DFT results

| Compound | Space group | System | Functional | Remark | Result | expt. |
|---|---|---|---|---|---|---|
| PtRu3 | Pm-3m | - | hybrid DFT (HSE06) | - | formation energy from the elements 0.08 eV/atom | - |
| Ag4S4Ti | I-42m, tetragonal | - | DFT (PBEsol) | - | G_H 14.66 GPa; Hill-averaged Young's modulus 40.50 GPa; single-crystal elastic constant C11 100.1 GPa; single-crystal elastic constant C12 54.00 GPa; single-crystal elastic constant C13 45.29 GPa | - |
| Al2BrClS2 | Cm, monoclinic | +2.4% (010) biaxial strain | HISS | - | theoretical band-gap energy 5.03 eV | - |
| BaO3Sn | Cmcm, orthorhombic | - | DFT (r2SCAN) | - | compression modulus 135 GPa | BaO3Sn (cubic perovskite, Pm-3m): bulk modulus = 178 GPa (powder, high-pressure x-ray diffraction) |
| Nb2Pt | I4/mcm, tetragonal | -0.8% (001) biaxial strain | PET-MAD-S 1.6 (machine-learned potential) | without LO-TO splitting | highest phonon wavenumber at q = 0 (without LO–TO splitting) 263 cm^-1 | - |
| INaO3 | P63, hexagonal | - | DFT (PBEsol) | - | volume 16.3 Å³ per atom | INaO3 (Pna21): volume = 14.94 Å³/atom (diffraction) |
| PtTa | Cmcm, orthorhombic | - | hybrid DFT (HSE06) | - | electronic density of states near the Fermi level (within about 0.2 eV) 0.603 states/eV per atom; Fermi velocity averaged over the Fermi surface 4.278 10⁵ m/s | - |
| O3PbSn | Cmcm, orthorhombic | - | N12 | - | formation energy from the elements -1.42 eV/atom | - |
| Cu5Rh | Cmmm, orthorhombic | - | DFT (r2SCAN) | - | maximum first-shell Rh–neighbour separation r_max 2.589 Å | - |
| BeCd3STe3 | R3m, rhombohedral | - | DFT (PBEsol) | - | single-crystal elastic constant C13 33.20 GPa; single-crystal elastic constant C33 91.75 GPa; single-crystal elastic constant C44 15.13 GPa; Poisson's ratio (Voigt–Reuss–Hill average) 0.336; longitudinal sound velocity v_l (polycrystalline) 3.596 km/s; transverse sound velocity v_t of the polycrystalline aggregate 1.788 km/s | - |
| RbNa2As | Fm-3m | - | AM05 | without LO-TO splitting | highest phonon wavenumber at q = 0 (without LO–TO splitting) 145 cm^-1 | - |
| Bi8PdRh3 | C2/m, monoclinic | - | DFT (r2SCAN) | doubtful | electronic density of states near the Fermi level (within about 0.4 eV) 0.394 states/eV per atom | - |
| NbMoAg2Al4 | P-4m2 | - | hybrid DFT (HSE06) | - | theoretical band-gap energy 0.00 eV | - |
| AuZn | Pm-3m, cubic | same cell size and shape as AuCu | hybrid DFT (HSE06) | without LO-TO splitting | highest phonon wavenumber at q = 0 (without LO–TO splitting) 167 cm^-1 | - |
| BaO2Zn | Cmcm, orthorhombic | +2% (010) biaxial strain | DFT (r2SCAN) | - | static dielectric constant κ 18.8 | - |
| CdMg4O5 | I4/m, tetragonal | - | DFT (PBEsol) | doubtful | hole effective mass m_h* harmonically averaged over directions 1.593 m_0 | - |
| AuNbTi | P4/nmm, tetragonal | - | rev-vdW-DF2 | - | formation energy from the elements -0.33 eV/atom | - |
| CGaTa3 | Cmcm, orthorhombic | - | vdW-DF | doubtful: it includes the strain energy of another functional's geometry | formation energy from the elements -0.44 eV/atom | - |
| B2KLiO4 | I-4, tetragonal | - | DFT-LDA | doubtful: it includes the strain energy of another functional's geometry | mixing energy relative to KBO2 and LiBO2 in the I-42d structure 161.3 meV/atom | - |
| Cd2Hg3STe4 | Cm, monoclinic | - | Stillinger-Weber (force field) | without LO-TO splitting | highest phonon wavenumber at q = 0 (without LO–TO splitting) 328 cm^-1 | - |
| Be2HgMgTe4 | P3m1, trigonal | - | PET-MAD-S 1.6 (machine-learned potential) | - | single-crystal elastic constant C44 16.34 GPa; Poisson's ratio (Voigt–Reuss–Hill average) 0.299; longitudinal sound velocity v_l (polycrystalline) 3.594 km/s; transverse sound velocity v_t of the polycrystalline aggregate 1.925 km/s; Debye temperature Θ_D from the average sound velocity 209.8 K | - |
| AlNaSi | P4/nmm, tetragonal | - | PET-OMAD-S (machine-learned potential) | - | compression modulus 38 GPa | - |
| CaGeLa2N | P4/mmm, tetragonal | - | hybrid DFT (HSE06) | - | compression modulus 73 GPa | - |
| Ta3Rh | Pm-3n | - | DFT (r2SCAN) | - | Poisson's ratio (Voigt–Reuss–Hill average) 0.290; longitudinal sound velocity v_l (polycrystalline) 4.997 km/s; transverse sound velocity v_t of the polycrystalline aggregate 2.720 km/s; Debye temperature Θ_D from the average sound velocity 351.2 K | - |
| Cl6PoRb2 | Fm-3m, cubic | - | DFT (r2SCAN) | without LO-TO splitting | highest phonon wavenumber at q = 0 (without LO–TO splitting) 295 cm^-1 | - |
| Mn2IrSn | F-43m | - | WC | not the ground state | electronic density of states near the Fermi level (within about 0.2 eV) 1.316 states/eV per atom; Fermi velocity averaged over the Fermi surface 2.185 10⁵ m/s; spin polarization around the Fermi energy -58.36 %; maximum local spin moment 3.483 μ_B | - |
| L12 Al3Y | - | - | DFT (PBEsol) | - | total EPC strength λ 0.241; average distance an electron travels between collisions at room temperature 18.41 nm | - |
| InS2Y | R-3m, rhombohedral | - | HSE03 | - | theoretical band-gap energy 1.38 eV | - |
| cubic perovskite Cl3CsMg | Pm-3m, cubic | - | DFT (PBEsol) | - | compression modulus 36 GPa | - |
| Ba2GeO6Si | P21, monoclinic | - | rigid-ion Morse (force field) | - | volume 17.1 Å³ per atom | - |
| NbRh2 | Cmmm | - | DFT (PBEsol) | - | formation energy from the elements -0.52 eV/atom | - |
| Sc3GeTe2 | Immm | - | WC | doubtful: it includes the strain energy of another functional's geometry | formation energy from the elements -1.13 eV/atom | - |